Simulation summary

InAl2As2Sb in P3m1, #156 was studied in r2SCAN+SOC, where its formation enthalpy equals -0.39 eV atom⁻¹.

Ruddlesden–Popper dipotassium nickel tetrafluoride (+4.5% shear deformation between [100] and [001]) was studied in PBE+U, where its largest local spin magnetic moment μ_spin equals 1.792 Bohr magnetons. Measurements on unstrained K2NiF4 (K2NiF4 type, I4/mmm) find an ordered moment of 2 μB (for Ni).

CoPd3Ni2Si3 in I-4m2, #119 (at 6 GPa) was studied in r²SCAN, where its D(E) averaged from about 0.2 eV below to about 0.2 eV above EF equals 0.607 states/eV per atom.

CaCd2P2 in P-3m1, #164 was studied in PBE, where its calculated bandgap equals 0.81 eV. In the lab, it shows a band gap of 1.58 eV (powder, photoluminescence).

Within r²SCAN, InGa5As6 in P3m1 (-3% uniaxial strain along [0001], other dimensions held) is found to have a calculated bandgap of 0.51 eV.

Co6TiSiGe5 in P6mm, #183 (at 15 GPa) was studied in LDA, where its D(E) averaged from about 0.4 eV below to about 0.4 eV above EF equals 0.699 states/eV per atom and its largest local spin magnetic moment μ_spin equals 0.001 Bohr magnetons.

Within PBEsol, aluminum orthoniobate in I-4m2, #119 is found to have a lowest ω_opt(Γ) (< 0 if imaginary) of 171.0 cm-1.

Within PET-OMAD-S (machine-learned potential), ordered GeS0.25Se0.75 in P4/mmm, #123 is found to have an elastic tensor component C44 of 15.29 GPa, a Poisson's ratio (Hill) of 0.288, a longitudinal wave velocity of the polycrystalline aggregate of 4.369 km/s, a speed of sound (shear waves, polycrystal) of 2.384 km/s and an elastic-constant Debye temperature TD of 287.4 K.

NiCu in I41/amd, #141 was studied in r²SCAN (remark: doubtful: it includes the strain energy of another functional's geometry), where its formation enthalpy equals 0.09 eV atom⁻¹.

zinc-blende ZnSe in F-43m was studied in PBEsol, where its bulk modulus K equals 65 GPa. Experimentally, it has a bulk modulus of 62.4 GPa.

Within LDA, Al5GaN6 in P4/mmm, #123 is found to have a conduction-band effective mass of 0.51 m0.

Within r²SCAN, a sheet of ordered GeS0.5Se0.5 (both in-plane lattice constants changed by +1%) (remark: doubtful: it relaxed to a cell whose proportions differ from the given one's by over 8%; without LO-TO splitting) is found to have an ω_max(Γ) of 344 cm-1.

Within MACE-MPA-0 (machine-learned potential), CrRuAs2 in Pmc21, #26 is found to have a formation enthalpy of -0.21 eV atom⁻¹.

B2 MgLi in Pm-3m was studied in SevenNet-0 (machine-learned potential), where its volume equals 20.2 Å³/atom.

CeNi4Si in Cmmm, #65 ((001) biaxial strain, ε∥ = +1.5%, ε⊥ = 0) was studied in PBE (remark: doubtful), where its D(E) averaged from about 0.2 eV below to about 0.2 eV above EF equals 1.098 states/eV per atom.

GaAlSb2 in R3m was studied in GW (G0W0@PBEsol), where its calculated smallest direct gap equals 0.485 eV.